DFT results

compound & space group & system & method & calculated energy band gap [eV] & observed \\
\hline
In$_2$ZnSe$_4$ & P$\bar{4}$2m & - & DFT-HSE06 & 1.8 & In2ZnSe4 (I-4): band gap 1.82 eV \\
Hg8SeTe7 & Pmm2 & +2.4% biaxial strain in the (001) plane & DFT-PBEsol & 0.0 & - \\
Pt$_3$Si & C2/m & -0.75% biaxial strain in the (001) plane & HSEsol & 0.0 & - \\
scheelite-type BaWO4 & I41/a & +2% biaxial strain in the (100) plane & M05 & 7.5 & - \\
In4BNP4 & R3m & -3.6% uniaxial strain along [0001] & DFT-HSE06 & 0.4 & - \\
MoAu4 & I4/mmm & - & DFT-HSE06 & 0.0 & - \\
C$_6$Al$_2$Cl$_{10}$N$_2$S$_4$ & P$\bar{1}$ & at 0.5 GPa & HSE06+D3(BJ) & 1.5 & - \\
PI$_5$ & P4/nmm & - & M06-SX & 0.0 & - \\
GaZn$_2$AgO$_4$ & I$\bar{4}$2m & at 8 GPa & DFT-HSE06 & 1.7 & - \\
CaGe$_4$O$_9$ & C2 & -0.5% biaxial strain in the (010) plane & DFT-HSE06 & 5.2 & - \\
C$_2$Cl$_3$N & Cmc2$_1$ & at 3 GPa & GW (G0W0@HSE06) & 7.9 & - \\
PaRbF$_6$ & Cmme & - & rVV10 & 3.9 & - \\
C$_4$H$_{12}$F$_4$O$_2$S$_2$Sn$_2$ & P$\bar{1}$ & at 6 GPa & HSE06+D3(BJ) & 4.9 & - \\
Pd2Si & P-62m & -1% biaxial strain in the (10-10) plane & DFT-HSE06 & 0.0 & unstrained Pd2Si (P-62m): band gap 0 eV (a metal, no gap) \\
NiPt & P2$_1$3 & - & DFT-PBEsol & 0.0 & Pt0.5Ni0.5 (alloy, disordered fcc, Fm-3m): band gap 0 eV (a metal, no gap) \\
AuSc$_2$Mg$_2$ & I4/mmm & - & DFT-r2SCAN & 0.0 & - \\